DFT results

[PET-OMat-S (machine-learned potential)] Ta2MoN3 (space group #174) (remark: without LO-TO splitting): highest phonon wavenumber at q = 0 (without LO–TO splitting) = 658 cm-1
[DFT (PBE)] ordered W0.75Mo0.25O3 (space group #75), under biaxial strain of -3% in the (001) plane, other dimensions fixed (remark: without LO-TO splitting): highest phonon wavenumber at q = 0 (without LO–TO splitting) = 1042 cm-1
[DFT (PBE)] ordered Mg0.25Cd0.25Zn0.5S (space group #6) (remark: without LO-TO splitting): highest phonon wavenumber at q = 0 (without LO–TO splitting) = 343 cm-1
[MACE-MPA-0 (machine-learned potential)] Rb5Sr2As3 (space group #139) (remark: without LO-TO splitting): highest phonon wavenumber at q = 0 (without LO–TO splitting) = 125 cm-1
[PET-OMat-S+D3(BJ) (machine-learned potential)] GeSSe (space group #156) (remark: without LO-TO splitting): highest phonon wavenumber at q = 0 (without LO–TO splitting) = 348 cm-1
[DFT (PBE)] LaMgBiSb (space group #129) (remark: without LO-TO splitting): highest phonon wavenumber at q = 0 (without LO–TO splitting) = 227 cm-1
[SevenNet-0+D3(BJ) (machine-learned potential)] SrPbF4 (space group #129) (remark: without LO-TO splitting): highest phonon wavenumber at q = 0 (without LO–TO splitting) = 420 cm-1
[GFN1-xTB (tight binding)] PbGe5C2 (space group #156) (remark: without LO-TO splitting): highest phonon wavenumber at q = 0 (without LO–TO splitting) = 661 cm-1
[DFT (PBE)] Sn2HfZrO6 (space group P4/mmm) (remark: without LO-TO splitting): highest phonon wavenumber at q = 0 (without LO–TO splitting) = 744 cm-1
[MACE-MPA-0 (machine-learned potential)] Fe2PtPd (space group P4/mmm) (remark: without LO-TO splitting): highest phonon wavenumber at q = 0 (without LO–TO splitting) = 204 cm-1
[DFT (PBE)] hafnia (space group #137) (remark: without LO-TO splitting): highest phonon wavenumber at q = 0 (without LO–TO splitting) = 651 cm-1 [expt.: HfO2 (P21/c): highest zone-centre phonon = 773 cm⁻¹ (Raman scattering)]
[DFT-LDA] CuPt-ordered InP0.5As0.5 (space group #160), +1% axial strain along [0001] at fixed cross-section (remark: without LO-TO splitting): highest phonon wavenumber at q = 0 (without LO–TO splitting) = 305 cm-1
[MACE-MPA-0 (machine-learned potential)] ordered PtGe0.125Si0.875 (space group #6) (remark: without LO-TO splitting): highest phonon wavenumber at q = 0 (without LO–TO splitting) = 369 cm-1
[DFT-LDA] lutetia (space group #164) (remark: without LO-TO splitting): highest phonon wavenumber at q = 0 (without LO–TO splitting) = 565 cm-1 [expt.: Lu2O3 (Ia-3): highest zone-centre phonon = 612 cm⁻¹ (Raman)]
[revTPSS] silicon (remark: without LO-TO splitting): highest phonon wavenumber at q = 0 (without LO–TO splitting) = 509 cm-1 [expt.: highest zone-centre phonon = 520.9 cm⁻¹ (Raman)]
[PET-OMat-S (machine-learned potential)] PbZnSSe (space group #123) (remark: without LO-TO splitting): highest phonon wavenumber at q = 0 (without LO–TO splitting) = 205 cm-1